| Compound | Symmetry | System | measured | Functional | Unit cell dimension a [Å] | Lattice constant b [Å] | Lattice constant c [Å] | ρ [g/cm3] | Average nearest-neighbor distance ⟨dNN⟩ [Å] | Minimum first-shell coordination distance d_min of Zr [Å] |
|---|---|---|---|---|---|---|---|---|---|---|
| ZrS3 | P2_1/m | under uniaxial strain of -2% in the [100] direction | ZrS3 (P21/m): a = 5.134, b = 3.636, c = 9.003 Å (powder XRD, on the paper's own axes); unstrained ZrS3 (monoclinic, P21/m): density 3.66 g/cm³ (298 K) | HSE06+D3 | 5.021 | 3.630 | 9.186 | 3.743 | 2.323 | 2.597 |